DFT results

HNiOF (R3m) by PBEsol+U => maximum local spin moment 1.753 μB
MoWO6 (P4mm), neutral Mo vacancy, 32-atom cell by HSEsol => maximum local spin moment 0.240 μB
MgSc2MnO6 (R-3) by PBEsol+SOC => maximum local spin moment 2.692 μB, maximum on-site orbital magnetic moment (absolute value) 0.020 μB
Rb2RuCl4Br2 (I4/mmm), (100) surface, 14.2 Å film by HSE06 => maximum local spin moment 1.567 μB
(11-20)-oriented Zr2VC surface (P6_3/mmc), 8.0 Å thick by r2SCAN (remark: doubtful: the cells may differ in a second way, such as a distortion that only some of them made, so their differences needn't come from the stated change) => maximum local spin moment 2.206 μB
(100)-oriented Mg2MnSe3 surface (Imm2), 6.3 Å thick by optPBE-vdW (remark: not the ground state) => maximum local spin moment 4.283 μB
TaWV2S8 (P-6m2), substitutional N impurity at the S site (N_S) (site 4 of 4), 1 out of 24 by HSE06+D3(BJ) => maximum local spin moment 1.050 μB
Na3VBr6 (C2) by r2SCAN => maximum local spin moment 1.926 μB
Pb2SeTe (R3m), substitutional Sb impurity at the Se site (Sb_Se), 1 out of 7 by revM11 => maximum local spin moment 0.154 μB
post-perovskite magnesium metagermanate (Cmcm), substitutional Ru impurity at the Ge site (Ru_Ge), 1 out of 6 by HSE06 (remark: doubtful: differences from other cells or methods may come from unequal k-meshes, smearings or other settings) => maximum local spin moment 1.303 μB
KMnVF6 (P312) by WC => maximum local spin moment 4.569 μB
SnGeSi6 (Pmm2), neutral Sn vacancy, 32-atom cell by LDA => maximum local spin moment 0.002 μB
rubidium lanthanum tungstate (C2/m), substitutional Cl impurity at the O site (Cl_O) (site 4 of 5), 1 out of 16 by PBEsol (remark: doubtful: two programs disagree under PBEsol) => maximum local spin moment 0.322 μB
K6CuSi2O8 (P-1) by PBEsol+U+D3(BJ) => maximum local spin moment 0.563 μB
Eu2H3Br (P-3m1) by PBEsol+SOC => maximum local spin moment 6.586 μB, maximum on-site orbital magnetic moment (absolute value) 0.113 μB
wolframite-type nickel tungsten oxide by PBEsol (remark: not the ground state) => maximum local spin moment 1.528 μB; vs experiment: ordered moment 2.25 μB (single crystal, for Ni, single-crystal neutron diffraction)
(010)-oriented VAlO3 surface (P2_1/m), 12.2 Å thick by r2SCAN+D3(BJ)-ATM (remark: not the ground state) => maximum local spin moment 1.662 μB
Li2MnTeO6 (R3) by SCAN+rVV10 => maximum local spin moment 2.697 μB
tritin tetraoxide (P2_1/c), substitutional Ta impurity at the Sn site (Ta_Sn) (3-fold site), 1 out of 12 by optB86b-vdW (remark: doubtful: differences from other cells or methods may come from unequal k-meshes, smearings or other settings) => maximum local spin moment 0.414 μB
ZnVF5 (C2/c) by optB88-vdW => maximum local spin moment 1.835 μB
(100)-oriented AgMnO2 surface (C2/m), 10.7 Å thick by PBEsol+SOC (remark: not the ground state) => maximum local spin moment 3.627 μB, maximum on-site orbital magnetic moment (absolute value) 0.005 μB
Mg2CoBr6 (P-31m) by BEEF-vdW => maximum local spin moment 2.467 μB
ScGe2TaO8 (I-4m2), neutral Ge monovacancy (V_Ge) (site 1 of 2), 24-atom simulation cell by r2SCAN (remark: doubtful: differences from other cells or methods may come from unequal k-meshes, smearings or other settings) => maximum local spin moment 0.804 μB
(110)-oriented K2NiO2 surface (I4/mmm), 5.5 Å thick by PBEsol => maximum local spin moment 1.221 μB
Mn3WO6 (R3) by r2SCAN => maximum local spin moment 4.266 μB; vs experiment: ordered moment 4.2 μB (Ni3TeO6-type, for Mn, 5 K, neutron powder diffraction)
VSn2TaSe8 (P2/m) by HSE06+D3(BJ) => maximum local spin moment 1.850 μB
orthorhombic lanthanum gallium oxide, substitutional C impurity at the O site (C_O) (site 1 of 2), 1 out of 24 by PBEsol (remark: doubtful: two programs disagree under PBEsol) => maximum local spin moment 1.005 μB
Mn3TeO8 (C2/m) by HSE06 (remark: not the ground state) => maximum local spin moment 3.455 μB
B20 CoSi (P213), Au substituting for Si, 1 in 16 by PBEsol+SOC => maximum local spin moment 0.106 μB, maximum on-site orbital magnetic moment (absolute value) 0.003 μB
perovskite InCrO3 by r2SCAN+rVV10 (remark: not the ground state) => maximum local spin moment 2.560 μB; vs experiment: ordered moment 2.5 μB (for Cr, at 1.5 K, by neutron diffraction, on a polycrystal)
NpOI (P4/nmm), ultrathin sheet, 1L nanosheet by r2SCAN+D3(BJ) => maximum local spin moment 3.356 μB
(11-20)-oriented TlNiGaF6 surface (P312), 10.4 Å thick by PBEsol => maximum local spin moment 1.670 μB